Within HSE06 hybrid DFT, elemental bismuth-IV (Cmce) is found to have a volume of 32 Å³ per atom. When Bi (R-3m) is measured, the volume is 35.38 Å³/atom (diffraction).
LiF (Fm-3m) was studied in r2SCAN meta-GGA, where its volume equals 8 Å³ per atom. Experimentally, LiF (Fm-3m) has a volume of 8.17 Å³/atom (diffraction).
Within HSE03, Zn3Ru (P63/mmc) is found to have a volume of 14 Å³ per atom. When Zn3Ru (I4/mmm) is measured, the volume is 13.80 Å³/atom (293 K, diffraction).
Within r2SCAN meta-GGA, MgPd₅ (Cmmm) ((001) plane strained biaxially by +1.2%) is found to have a volume of 15 Å³ per atom.